* Mg$_4$ZnO$_5$ (R$\bar{3}$m, #166), neutral oxygen vacancy (site 2 of 3), relative to the pure elements, supercell of 40 atoms: DFT (PBEsol) formation energy 6.85 eV
* Li$_5$TlIn(11$\bar{2}$0) slab (R3m, #160), slab thickness = 6.8 Å: DFT-LDA surface energy γ 0.81 J m⁻²
* ZrSe$_2$ (zirconium(IV) selenide) (P$\bar{3}$m1, #164), lutetium at the zirconium position, doped with 11.1% lutetium and biaxially strained by +0.75% in the (0001) plane: DFT (r2SCAN) theoretical maximum gap around the Fermi energy 0.411 eV, theoretical energy separation between the highest filled and lowest empty states 0.000 eV [experiment: undoped ZrSe2 (1T, P-3m1): band gap = 1.2 eV]
* Cd$_6$SSe$_5$ (Cm, #8), tellurium at the selenium position (site 4 of 5), sublattice concentration 1/15: PET-OMAD-S (machine-learned potential) substitution energy E$_{sub}$ 0.48 eV
* AlAuGa₄In₂Sb₈ (Cm, monoclinic): DFT (PBEsol) (remark: doubtful: it includes the strain energy of another functional's geometry) mixing enthalpy with respect to Pm InGa$_2$AlSb$_4$ and Pm InGa$_2$AuSb$_4$ 1.533 meV/atom
* B2 ruthenium monoaluminide(110) slab (Pm$\bar{3}$m, #221), slab thickness = 6.3 Å: DFT (PBEsol) work function Φ 4.78 eV
* Ga$_4$N$_3$As (P3m1, #156), germanium at the arsenic position, sublattice concentration 1/4: DFT-LDA lattice constant a 3.296 Å, c-axis lattice parameter 11.31 Å, average of the 4 shortest interatomic distances from the doping site 2.329 Å, atomic volume change ΔΩ/Ω$_0$ -0.628 %
* Mg$_2$CdZn$_3$O$_6$ (Cm, #8), lanthanum at the magnesium position (site 2 of 2), sublattice concentration 1/6: DFT (r2SCAN) substitution energy E$_{sub}$ -0.16 eV
* MgSn$_2$Br$_6$ (P$\bar{3}$1m, #162): DFT (PBEsol) bulk modulus K 33 GPa
* In$_2$SeS (P6$_3$mc, #186), two-dimensional structure, layer count 3: PBE+D3(BJ) average distance from each atom to its closest neighbor 2.598 Å, thickness between the outermost atoms 21.79 Å, average interlayer spacing 8.254 Å
* MgGeAs2 (Pna21), (010) surface, 12.6 Å film: PBE+D3(BJ) electron affinity χ 4.07 eV
* MoReSn$_2$S$_8$ (P3m1, #156), neutral sulfur vacancy (site 7 of 8), 36 atoms/cell: PBE+D3(BJ) average DOS within approximately ±0.4 eV of the Fermi level 0.326 states/eV per atom